{"compound": "SnPbAsF", "space_group": "#38", "system": "on the lattice of PbSnPF", "method": "SCAN", "average DOS within approximately ±0.2 eV of the Fermi level [states/eV per atom]": 0.323, "mean Fermi speed [10⁵ m/s]": 5.601}
{"compound": "ZrPdSi2", "space_group": "Pmc21", "method": "PW91", "average DOS within approximately ±0.2 eV of the Fermi level [states/eV per atom]": 0.530}
{"compound": "Tl3Ge", "space_group": "P63/mmc", "system": "on the lattice of Tl3Pb", "method": "r2SCAN", "remark": "doubtful", "average DOS within approximately ±0.2 eV of the Fermi level [states/eV per atom]": 0.551}
{"compound": "TaN", "space_group": "P63/mmc", "method": "r2SCAN", "average DOS within approximately ±0.2 eV of the Fermi level [states/eV per atom]": 0.240}
{"compound": "MoTi3NbN5", "space_group": "I4mm", "system": "on the lattice of HfTi3NbN5", "method": "LDA", "average DOS within approximately ±0.2 eV of the Fermi level [states/eV per atom]": 0.513}
{"compound": "CoFeSeTe", "space_group": "#25", "system": "-2.25% biaxial strain in the (001) plane", "method": "LAK", "average DOS within approximately ±0.2 eV of the Fermi level [states/eV per atom]": 0.620, "mean Fermi speed [10⁵ m/s]": 2.963}
{"compound": "CoMo2", "space_group": "#225", "system": "at 6 GPa", "method": "AM05", "average DOS within approximately ±0.2 eV of the Fermi level [states/eV per atom]": 1.227}
{"compound": "NbRuSr2O6", "space_group": "#87", "method": "LDA", "average DOS within approximately ±0.2 eV of the Fermi level [states/eV per atom]": 0.406, "spin polarization near the Fermi level [%]": -48.94, "largest atomic spin magnetic moment [μ_B]": 0.468}
{"compound": "Ti2SiC", "space_group": "#187", "method": "PBEsol", "average DOS within approximately ±0.2 eV of the Fermi level [states/eV per atom]": 0.374, "mean Fermi speed [10⁵ m/s]": 4.084}
{"compound": "zirconium ditelluride (ZrTe2)", "space_group": "#164", "system": "+1% biaxial strain in the (0001) plane", "method": "PBE+D3(BJ)", "average DOS within approximately ±0.2 eV of the Fermi level [states/eV per atom]": 0.322, "mean Fermi speed [10⁵ m/s]": 5.078, "elastic strain energy [meV per atom]": 1.468, "average in-plane normal stress (+ tensile, − compressive) [GPa]": 0.834}
{"compound": "Pt4GeSi", "space_group": "#187", "method": "PBE", "average DOS within approximately ±0.2 eV of the Fermi level [states/eV per atom]": 0.454}
{"compound": "Sn2Cu3Au3", "space_group": "#38", "system": "-1.5% uniaxial strain along [010]", "method": "PBEsol", "average DOS within approximately ±0.2 eV of the Fermi level [states/eV per atom]": 0.266, "elastic strain energy [meV per atom]": 0.626, "stress along the uniaxial loading direction (positive for tension) [GPa]": -0.731}
{"compound": "Ge3Sn", "space_group": "#160", "method": "rev-vdW-DF2", "remark": "doubtful", "average DOS within approximately ±0.2 eV of the Fermi level [states/eV per atom]": 0.087}
{"compound": "Mn2FePtNi4", "space_group": "Pmm2", "system": "+3% biaxial strain in the (010) plane, other dimensions held", "method": "PBEsol", "average DOS within approximately ±0.2 eV of the Fermi level [states/eV per atom]": 1.190, "spin polarization near the Fermi level [%]": 8.00, "largest atomic spin magnetic moment [μ_B]": 3.308, "average in-plane normal stress (+ tensile, − compressive) [GPa]": 10.39}
{"compound": "CuMg3O4", "space_group": "#221", "system": "+1% biaxial strain in the (001) plane", "method": "optB88-vdW", "average DOS within approximately ±0.2 eV of the Fermi level [states/eV per atom]": 0.171}
{"compound": "Mo2W5", "space_group": "#139", "system": "-1.2% biaxial strain in the (001) plane", "method": "r2SCAN", "average DOS within approximately ±0.2 eV of the Fermi level [states/eV per atom]": 0.456}
{"compound": "MoTiHf2Si4", "space_group": "#47", "method": "PW91", "average DOS within approximately ±0.2 eV of the Fermi level [states/eV per atom]": 0.609}
{"compound": "NiPt", "space_group": "#166", "method": "LDA", "average DOS within approximately ±0.2 eV of the Fermi level [states/eV per atom]": 1.544, "mean Fermi speed [10⁵ m/s]": 3.293, "spin polarization near the Fermi level [%]": -62.73, "largest atomic spin magnetic moment [μ_B]": 0.772, "measured": "Ni0.5Pt0.5 (alloy, Fm-3m): ordered moment = 0.28 μB (for Ni, magnetic diffuse neutron scattering)"}
{"compound": "rock-salt lanthanum monoselenide", "method": "PBEsol", "average DOS within approximately ±0.2 eV of the Fermi level [states/eV per atom]": 0.594, "mean Fermi speed [10⁵ m/s]": 6.878}
{"compound": "Sn2CGe", "space_group": "Pmm2", "method": "PBE", "average DOS within approximately ±0.2 eV of the Fermi level [states/eV per atom]": 0.425, "mean Fermi speed [10⁵ m/s]": 6.265}
{"compound": "rock-salt LaS", "space_group": "Fm-3m", "system": "at 4.5 GPa", "method": "PBEsol", "average DOS within approximately ±0.2 eV of the Fermi level [states/eV per atom]": 0.516, "mean Fermi speed [10⁵ m/s]": 7.551}
{"compound": "FePt", "space_group": "#221", "method": "PBEsol", "remark": "not the ground state", "average DOS within approximately ±0.2 eV of the Fermi level [states/eV per atom]": 1.397, "mean Fermi speed [10⁵ m/s]": 3.157, "spin polarization near the Fermi level [%]": -81.82, "largest atomic spin magnetic moment [μ_B]": 2.969, "measured": "FePt (CuAuI type, P4/mmm): ordered moment = 2.8 μB (for Fe, 300 K, ordered, moment parallel to c, neutron diffraction)"}
{"compound": "Zr2NCl", "space_group": "#187", "system": "+2.4% biaxial strain in the (0001) plane, other dimensions held", "method": "RPBE", "average DOS within approximately ±0.2 eV of the Fermi level [states/eV per atom]": 0.440, "mean Fermi speed [10⁵ m/s]": 3.548}
{"compound": "PtFeB", "space_group": "#46", "system": "on the lattice of FeNiB", "method": "PBEsol", "average DOS within approximately ±0.2 eV of the Fermi level [states/eV per atom]": 0.765, "spin polarization near the Fermi level [%]": -34.66, "largest atomic spin magnetic moment [μ_B]": 1.331}